DFT results

cubic SnNi2Ti [No. 225], at 8 GPa / PET-OMAD-S (machine-learned potential) (remark: without LO-TO splitting) / highest optical phonon frequency at Γ 232 1/cm
wurtzite ZnS [P63mc], +2.25% biaxial strain in the (0001) plane / PBEsol (remark: without LO-TO splitting) / highest optical phonon frequency at Γ 332 1/cm; vs observed: unstrained ZnS (F-43m): highest zone-centre phonon = 278 cm⁻¹ (at 16 K, by Raman scattering)
TiSiO4 [I-4m2], +2.4% uniaxial strain along [110] / PBEsol (remark: without LO-TO splitting) / highest optical phonon frequency at Γ 782 1/cm
rhombohedral ordered Sc0.5In0.5N [No. 160] / PET-OMAD-S (machine-learned potential) (remark: without LO-TO splitting) / highest optical phonon frequency at Γ 587 1/cm